Simulation summary

Task: estimate the PBE+U result for Sr₃Ni₂O₅ (Immm) (-1.2% (100) biaxial strain).
Answer: largest spin moment on one atom 1.118 μB

Task: estimate the HSE06 result for V₂GeO₄F₂ (Pnma) (+2% (100) biaxial strain).
Answer: largest spin moment on one atom 1.521 μB

Task: estimate the r2SCAN+rVV10 result for monoclinic MnSb₂S₄ (+1.5% (001) biaxial strain).
Answer: largest spin moment on one atom 4.402 μB, energy relative to the unstrained cell 2.669 meV/atom and mean in-plane stress, positive in tension 1.235 GPa

Q: What does r2SCAN give for NaGdO₂ (I4₁/amd)?
A: The largest spin moment on one atom is 6.868 μB.

Q: What does AM05 give for BeCo₂O₃ (Imm2) (-1% (001) biaxial strain)?
A: The largest spin moment on one atom is 2.137 μB.

Task: estimate the PBE+U result for Mn₅CoO₈ (C2/m).
Answer: largest spin moment on one atom 4.570 μB

Q: What does LDA+U give for Li₂MgMn₃O₈ (R3̄m)?
A: The largest spin moment on one atom is 3.077 μB.
When Li2MgMn3O8 (cation-ordered cubic spinel, P4332) is measured, the ordered moment is 3 μB (powder, for Mn, 1.8 K, SQUID magnetisation isotherm up to 7 T).

Q: What does PBE give for HfMn₆SiP₃ (P6̄m2)?
A: The largest spin moment on one atom is 2.040 μB.